Calculated properties

crystal, space group, functional, result, measured
ordered In0.25Ga0.75As0.25P0.25Sb0.5, "I212121, no. 24", r²SCAN, energy of mixing from InGa3P2Sb2 and InGa3As2Sb2 in the P-4m2 structure -0.063 meV/atom, -
CePd2Al3, "P6/mmm, no. 191", rMS-RPBEl, density of states within about 0.4 eV of the Fermi level 1.075 states/eV per atom; spin polarisation near the Fermi level 50.76 %; largest spin moment on one atom 0.650 μB, "ordered moment 0.47 μB (polycrystal, for Ce, neutron powder diffraction)"